MS-B86bl predicts that Pt₂B (space group Pnnm) has a formation energy from the elements of -0.22 eV per atom.
MACE-MPA-0 (machine-learned potential) gives CaCu₄Cd (space group F4̄3m) (with the lattice vectors of CaCu₄In) a softest optical mode frequency at q = 0 (negative if unstable) of 83.45 1/cm.
rev-vdW-DF2 gives CsAlS2 (space group C2/c) (+2.4% uniaxial strain along [010]) an energy relative to the unstrained structure of 1.085 meV/atom and a σ (uniaxial, tension positive) of 0.470 GPa.
optB88-vdW gives KNbCl6 (space group R-3) (at 8 GPa) a volume of 21.1 Å^3/atom.
rVV10 gives ZnSb₂Te (space group R3m) (remark: without LO-TO splitting) a maximum zone-center phonon frequency (no LO-TO splitting) of 187 1/cm.
LDA predicts that ordered BaS₀.₂₅Se₀.₇₅ (space group Cmmm) (remark: doubtful) has an effective mass of electrons of 0.41 m_0.
HSE06 predicts that antiperovskite Sr₃PbO (under biaxial strain of +2% in the (110) plane) has a calculated min. direct gap of 0.171 eV, an energy relative to the unstrained structure of 7.272 meV/atom and an average in-plane stress (tensile positive) of 2.043 GPa.
PET-OMAD-S (machine-learned potential) predicts that fluorite-type PtSn₂ (space group Fm3̄m) has a volume of 22.4 Å^3/atom. Experimentally, PtSn2 (Fm-3m) has a volume of 22.19 Å³/atom (diffraction).
SevenNet-l3i5+D3(BJ) (machine-learned potential) gives HfRhBi (space group F-43m) an aggregate compressional wave velocity VP of 3.897 km/s, a polycrystalline transverse sound velocity of 1.668 km/s and a θD^el of 201.8 K.
mTASK predicts that La3Cd (space group Pm-3m) (remark: doubtful) has a N(E) within ~0.2 eV of EF of 0.874 states/eV per atom and a mean Fermi speed of 4.147 10⁵ m/s.
r2SCAN+SOC gives NbPdAl (space group I4mm) a calculated energy band gap of 0.00 eV.
r²SCAN gives LiNO₃ (lithium nitrate) (space group R3̄c) a softest optical mode frequency at q = 0 (negative if unstable) of 137.5 1/cm.
PBEsol gives ErPdSn (space group P-62m) a N(E) within ~0.2 eV of EF of 2.567 states/eV per atom, a spin polarisation in the vicinity of the Fermi level of -82.56 % and a largest local magnetic moment (spin contribution) of 2.562 μB. Measurements on ErPdSn (Pnma) find an ordered moment of 9 μB (for Er, at 1.5 K).
TM predicts that Sc₂S₃ (scandium(III) sulfide) (space group C2/m) has a calculated energy band gap of 1.00 eV. Experiment gives Sc2S3 (Fddd) a band gap of 2.8 eV.
N12 gives Ga6N5As (space group P31m) a calculated min. direct gap of 1.244 eV.
HSE06 gives Sc₂CH₂ (space group P3̄m1) (under biaxial strain of -0.5% in the (0001) plane) a calculated energy band gap of 0.00 eV.
HSE06 predicts that Pt₃InC (space group Pm3̄m) (remark: without LO-TO splitting) has a maximum zone-center phonon frequency (no LO-TO splitting) of 364 1/cm.
optB88-vdW gives Pd₈Ga (space group I4/mmm) (remark: doubtful: it includes the strain energy of another functional's geometry) a formation energy from the elements of -0.21 eV per atom.
PBEsol predicts that Hf₄ZnGaC₂ (space group P6̄m2) (remark: without LO-TO splitting) has a maximum zone-center phonon frequency (no LO-TO splitting) of 600 1/cm.
r²SCAN gives gahnite (zinc aluminate) (-0.75% [111] uniaxial strain) a volume of 9.4 Å^3/atom. Experiment gives unstrained ZnAl2O4 (Fd-3m) a volume of 9.44 Å³/atom (diffraction).
PBEsol gives LaSc2Zn (space group P4mm) a N(E) within ~0.2 eV of EF of 1.395 states/eV per atom, a mean Fermi speed of 2.050 10⁵ m/s, a Voigt–Reuss–Hill shear modulus of 25.93 GPa, an isotropic Young's modulus in the Voigt–Reuss–Hill (VRH) scheme of 66.80 GPa, a C11 of 84.15 GPa and a C12 of 23.92 GPa.
PET-OMat-S (machine-learned potential) predicts that NaCdIrH₆ (space group F4̄3m) (at 2.5 gigapascals) (remark: without LO-TO splitting) has a maximum zone-center phonon frequency (no LO-TO splitting) of 2072 1/cm.
HSE06+D3 predicts that TeSe₂ (space group C2) (-1.6% [010] uniaxial strain) (remark: doubtful: the k-points may have missed a band edge, or a crossing of bands) has a calculated energy band gap of 1.61 eV.
HSE06 gives D022 VNi₃ (remark: without LO-TO splitting) a maximum zone-center phonon frequency (no LO-TO splitting) of 286 1/cm.
r²SCAN predicts that MgZnO2 (space group I41/amd) has a volume of 9.5 Å^3/atom.
HSE06 predicts that MgGeSe₂ (space group P3̄m1) has a calculated energy band gap of 1.37 eV.
optB88-vdW predicts that WCu₄ (space group I4/mmm) (remark: doubtful: it includes the strain energy of another functional's geometry) has a formation energy from the elements of 0.16 eV per atom.
LAK predicts that InSbSSe2 (space group P3m1) has an effective mass of electrons of 0.20 m_0.
r²SCAN predicts that CsBa₂O₆At (space group R3̄) has an effective mass of electrons of 0.77 m_0.
PBEsol predicts that VNi₅ (space group C2/m) (+1.5% [001] uniaxial strain, lateral dimensions fixed) has a N(E) within ~0.2 eV of EF of 1.051 states/eV per atom, an energy relative to the unstrained structure of 2.883 meV/atom and a σ (uniaxial, tension positive) of 5.595 GPa.
M06-HF gives MgZn₂S₃ (space group P3m1) (with the lattice vectors of MgZn₂Se₃) a calculated min. direct gap of 7.657 eV.
SevenNet-0 (machine-learned potential) gives ZrTi₃Si₂Ge₂ (space group Pm) a formation energy from the elements of -0.74 eV per atom.